With HSE, we obtain for a neutral magnesium interstitial in tetragonal ordered Mg0.625Cd0.375S (space group P-4) (supercell of 32 atoms) a calculated widest band gap in the vicinity of the Fermi level of 2.047 eV and a calculated E_LUMO − E_HOMO of 0.855 eV. With HSE, we obtain for orthorhombic ordered Sr0.5Ca0.5SnO3 (space group Pmn2_1) a calculated widest band gap in the vicinity of the Fermi level of 3.883 eV and a calculated E_LUMO − E_HOMO of 3.883 eV. Calculations on the neutral selenium vacancy (site 3 of 3) in trigonal ordered Mg0.5Zn0.5S0.625Se0.375 (space group P3m1) (supercell of 48 atoms) with RS-DDH yield a calculated widest band gap in the vicinity of the Fermi level of 2.750 eV and a calculated E_LUMO − E_HOMO of 2.750 eV. As measured, undoped CrSi2 (C40 hexagonal, P6222) has a band gap of 0.35 eV (indirect). Calculations on Ru substituting for Si in C40 CrSi2 (space group P6222) (1 in 18) with HSE yield a calculated widest band gap in the vicinity of the Fermi level of 0.328 eV and a calculated E_LUMO − E_HOMO of 0.000 eV. Calculations on rhombohedral ordered Ba0.8Sr0.2Te (space group R-3m) with N12-SX yield a calculated widest band gap in the vicinity of the Fermi level of 2.369 eV and a calculated E_LUMO − E_HOMO of 2.369 eV. Calculations on manganese incorporated on the cadmium sublattice (site 5 of 5) in monoclinic ordered CdSe0.375Te0.625 (space group Cm) (1 in every 16 substituted) with HSE12s yield a calculated widest band gap in the vicinity of the Fermi level of 1.432 eV, a calculated E_LUMO − E_HOMO of 1.432 eV, a cell spin magnetic moment of 5 μB and a maximum atom-resolved spin moment of 4.645 μB. Calculations on neutral antisite cadmium on the sulfur sublattice in tetragonal ordered Mg0.5Cd0.5S (space group P-4m2) (supercell of 32 atoms) with RS-DDH yield a calculated widest band gap in the vicinity of the Fermi level of 2.492 eV and a calculated E_LUMO − E_HOMO of 1.169 eV. With DD-r2SCANH, we obtain for cubic Zn4P6N12Se (space group I-43m) a calculated widest band gap in the vicinity of the Fermi level of 6.757 eV and a calculated E_LUMO − E_HOMO of 6.757 eV. With HSE, we obtain for silver incorporated on the calcium sublattice in kutnahorite (CaMnC2O6) (1 in every 4 substituted) a calculated widest band gap in the vicinity of the Fermi level of 4.294 eV, a calculated E_LUMO − E_HOMO of 0.000 eV, a cell spin magnetic moment of 19 μB and a maximum atom-resolved spin moment of 4.608 μB. Calculations on the neutral tellurium vacancy in monoclinic Mg2TeO5 (space group C2/c) (supercell of 48 atoms) with revPBE0 yield a calculated widest band gap in the vicinity of the Fermi level of 2.850 eV, a calculated E_LUMO − E_HOMO of 2.850 eV, a cell spin magnetic moment of 6 μB and a maximum atom-resolved spin moment of 1.159 μB. With HSE, we obtain for titanium incorporated on the vanadium sublattice in tetragonal scheelite BiVO4 (space group I4_1/a) (1 in every 4 substituted) a calculated widest band gap in the vicinity of the Fermi level of 2.926 eV and a calculated E_LUMO − E_HOMO of 0.000 eV. With r2SCAN+D3(BJ)-ATM, we obtain for orthorhombic RbKAgP (space group Amm2) a calculated widest band gap in the vicinity of the Fermi level of 1.419 eV and a calculated E_LUMO − E_HOMO of 1.419 eV. In the lab, undoped In3GaAs4 (alloy, F-43m) shows a band gap of 0.57 eV (13 K, photoluminescence). With PBE0+SOC, we obtain for P substituting for As (site 4 of 4) in In3GaAs4 (space group Pm) (1 in 16) a calculated widest band gap in the vicinity of the Fermi level of 0.947 eV and a calculated E_LUMO − E_HOMO of 0.947 eV. With DD-r2SCANH, we obtain for monoclinic BaPbZr2O6 (space group Cm) a calculated widest band gap in the vicinity of the Fermi level of 5.649 eV and a calculated E_LUMO − E_HOMO of 5.649 eV. With HSE06+D3, we obtain for indium incorporated on the aluminum sublattice (site 2 of 2) in trigonal ordered Ga0.75Al0.25Se (space group P3m1) (25% In-doped) a calculated widest band gap in the vicinity of the Fermi level of 1.644 eV and a calculated E_LUMO − E_HOMO of 1.644 eV. Calculations on strontium incorporated on the barium sublattice in cubic Ba2NbIrO6 (space group Fm-3m) (1 in every 8 substituted) with mBJ yield a calculated widest band gap in the vicinity of the Fermi level of 1.897 eV and a calculated E_LUMO − E_HOMO of 1.897 eV. Measurements on Na2Ga2GeS6 (Fdd2) find a band gap of 3.1 eV. With B3PW91, we obtain for Na2Ga2GeS6 (space group Fdd2) a calculated widest band gap in the vicinity of the Fermi level of 4.261 eV and a calculated E_LUMO − E_HOMO of 4.261 eV. In the lab, ZnSnO3 (R3c) shows a band gap of 3.4 eV. With r²SCAN, we obtain for LiNbO3-type ZnSnO3 (space group R3c) a calculated widest band gap in the vicinity of the Fermi level of 1.968 eV and a calculated E_LUMO − E_HOMO of 1.968 eV. Calculations on cadmium incorporated on the scandium sublattice (site 1 of 2) in orthorhombic MgSc2SnN4 (space group Pmm2) (1 in every 8 substituted) with HISS yield a calculated widest band gap in the vicinity of the Fermi level of 1.140 eV, a calculated E_LUMO − E_HOMO of 1.105 eV, a cell spin magnetic moment of 1 μB and a maximum atom-resolved spin moment of 0.572 μB. Calculations on a neutral Ga-on-Al antisite (site 3 of 3) in Ga3Al3As4Sb2 (space group P3m1) (48-atom cell) with HSE yield a calculated widest band gap in the vicinity of the Fermi level of 0.524 eV and a calculated E_LUMO − E_HOMO of 0.524 eV. Calculations on rhombohedral Ba4N2FBr (space group R-3m) with RS-DDH yield a calculated widest band gap in the vicinity of the Fermi level of 2.355 eV and a calculated E_LUMO − E_HOMO of 2.355 eV. Calculations on monoclinic Cu2HgSiSeTe3 (space group Cm) with HSE yield a calculated widest band gap in the vicinity of the Fermi level of 0.782 eV and a calculated E_LUMO − E_HOMO of 0.782 eV. Calculations on tin incorporated on the aluminum sublattice (site 5 of 6) in monoclinic Al3P2As (space group Pm) (1 in every 12 substituted) with GGA-PBEsol yield a calculated widest band gap in the vicinity of the Fermi level of 1.213 eV and a calculated E_LUMO − E_HOMO of 0.000 eV. Calculations on neutral antisite calcium on the germanium sublattice in monoclinic CaGeO3 (space group C2/c) (supercell of 40 atoms) with HSE yield a calculated widest band gap in the vicinity of the Fermi level of 2.257 eV, a calculated E_LUMO − E_HOMO of 2.106 eV and a maximum atom-resolved spin moment of 0.819 μB.